Calculated properties

1. Li8MgGe (P-4m2): PBE cell volume per atom 18 Å^3/atom
2. SbTeY (P4/nmm, #129): r²SCAN cell volume per atom 28 Å^3/atom
3. B3Rh6Ta (P6_3mc, #186): r²SCAN cell volume per atom 12 Å^3/atom
4. Mn3O4 (Cmmm, #65): r2SCAN+U cell volume per atom 12 Å^3/atom; vs experimental value: Mn3O4 (I41/amd): volume = 11.21 Å³/atom (diffraction)